DFT results

| Compound | Space group | lab value | Method | Remark | Result |
|---|---|---|---|---|---|
| ScBa$_2$TaO$_6$ (scandium barium tantalum oxide) | Amm2 | - | LAK | doubtful: it includes the strain energy of another functional's geometry | E$_f$ -3.50 eV/atom |
| YPtP (yttrium platinum phosphide) | P$\bar{6}$m2 | - | MS0 | - | volume per atom 18.9 Å3/atom |
| In2Te2BrI | Cm | - | HSE06+D3 | - | length of lattice vector a 16.13 Å; lattice parameter b 4.390 Å; unit-cell parameter c 7.536 Å; crystal density 4.848 g cm⁻³; ⟨d$_{NN}$⟩ 2.668 Å; lattice parameter β (conventional cell) 117.4 degrees |
| lanthanum oxyselenide (La$_2$O$_2$Se) | P$\bar{3}$m1 | - | HSEsol | - | calculated E$_g$ (direct) 3.533 eV |
| MoCuNi$_2$ intermetallic | I$\bar{4}$m2 | - | PBEsol | - | intrinsic resistivity at 300 K 35.9 μΩ-cm |
| Zr2CuPdAl2 | C2/m | - | r2SCAN | without LO-TO splitting | maximum zone-center phonon frequency (no LO-TO splitting) 419 cm⁻¹ |
| BaV$_2$F$_6$ (barium vanadium fluoride) | P$\bar{3}$1m | - | WC | not the ground state | magnetic moment per atom 0.67 μB per atom |
| TiMoN | P4/nmm | - | PBEsol+DMFT | - | calculated band gap 0.00 eV |
| beta-manganese monoboride | - | volume = 8.58 Å³/atom (diffraction) | PBEsol | - | volume per atom 8.1 Å3/atom |
| ordered W$_{0.5}$Mo$_{0.5}$Pt | Pmmm | - | PBEsol | - | intrinsic resistivity at 300 K 23.6 μΩ-cm |
| Ti2HfC | P63/mmc | - | PBEsol | - | intrinsic resistivity at 300 K 40.9 μΩ-cm |
| Au$_3$Ag$_2$ intermetallic | C2/m | - | EAM (force field) | without LO-TO splitting | maximum zone-center phonon frequency (no LO-TO splitting) 152 cm⁻¹ |